First-principles data

| compound | space group | system | method | computed smallest direct gap [eV] | lab value |
|---|---|---|---|---|---|
| HfGe2Si3N8 | Pm, monoclinic | (100) biaxial strain, ε = +1.6% | HSE06@PBE | 4.058 | - |
| CsKMgSe2 | P-4m2, tetragonal | under an applied pressure of 1.5 GPa | GW (G0W0@PBE) | 3.232 | - |
| ordered Cd0.25Hg0.25Zn0.5S | P3m1, trigonal | - | PBE | 0.797 | - |
| ordered PbS0.5Se0.5 | C2/m, monoclinic | - | rSCAN | 0.644 | PbS0.5Se0.5 (alloy, Fm-3m): band gap = 0.33 eV (300 K) |
| GaB7N8 | Imm2 | at 1 GPa | B3LYP | 3.493 | - |
| ordered Cd0.5Zn0.5Sn0.5Ge0.5O3 | R3, rhombohedral | applied [0001]–[1-100] shear of +3.6% | PBE | 1.639 | - |
| ordered W0.5Mo0.5O3 | P4cc, tetragonal | +1.5% strain along the [001] axis, no transverse cell relaxation | AM05 | 0.638 | - |
| La2YLuO6 | Pm, monoclinic | (100) biaxial strain, ε = -0.8% | HSE06 | 5.656 | - |
| LiSbTe2 | P-3m1, trigonal | -3% strain along the [0001] axis, no transverse cell relaxation | PBEsol | 0.621 | - |
| SnSi2Ge3 | P3m1, trigonal | uniaxial strain ε = -0.5% along [1-100] | r2SCAN | 0.213 | - |
| Sn3GeO4 | Cm | at 6 GPa | GLLB-SC | 2.408 | - |
| Ag5Ti2F13 | C2/m, monoclinic | (001) biaxial strain, ε = +0.5% | HSE06 | 3.602 | - |